{"compound": "Li₃MgGeP₃", "space_group": "Cc", "method": "DFT-r2SCAN", "volume [Å³/atom]": 18.4}
{"compound": "LiAlO2", "space_group": "Pnma", "method": "DFT-HSE06", "calculated band gap [eV]": 8.28}
{"compound": "hafnium cobalt tin antimonide (Hf₂Co₂SnSb)", "space_group": "P321", "method": "DFT-r2SCAN", "net magnetic moment [μB/atom]": 0.00}
{"compound": "palladium diselenide", "space_group": "Pnnm", "observed": "PdSe2 (layered pentagonal, Pbca): band gap 0.49 eV (300 K, photoconductor spectral response)", "method": "DFT-r2SCAN", "calculated band gap [eV]": 0.07}
{"compound": "NaErO2", "space_group": "R-3m", "system": "(10-17) surface", "method": "DFT-r2SCAN", "surface energy [J/m2]": 0.96}
{"compound": "BaCaAlTaO₆", "space_group": "F4̄3m", "method": "DFT-HSE06", "calculated band gap [eV]": 5.18}
{"compound": "Nb₅C₄N", "space_group": "P3̄m1", "method": "DFT-r2SCAN", "volume [Å³/atom]": 11.1}
{"compound": "bismuth iron gallium oxide (Bi₂FeGaO₆)", "space_group": "R3", "method": "r²SCAN+U", "volume [Å³/atom]": 12.4}
{"compound": "barium hafnium zirconium oxide (Ba₂HfZrO₆)", "space_group": "Fm3̄m", "method": "DFT-r2SCAN", "net magnetic moment [μB/atom]": 0.00}
{"compound": "ordered Mg₀.₁₂₅Zn₀.₈₇₅O", "space_group": "Cm", "method": "DFT-r2SCAN", "lattice thermal conductivity in its best direction at 300 K by the Boltzmann equation in r2SCAN [W/(m K)]": 28.33}
{"compound": "anatase-type tin dioxide", "observed": "SnO2 (P42/mnm): cohesive energy 1381.1 kJ/mol (atomisation enthalpy at 298 K); SnO2 (cassiterite, P42/mnm): density 7 g/cm³ (synthetic)", "method": "DFT-r2SCAN", "density [g/cm³]": 6.13, "energy above competing phases [meV/atom]": 86, "cohesive energy [eV/atom]": 4.76}
{"compound": "Cs₅Tl₃Ni₈Cr₁₂O₄₈", "space_group": "P1", "method": "r²SCAN+U", "density [g/cm³]": 4.68, "energy above competing phases [meV/atom]": -3}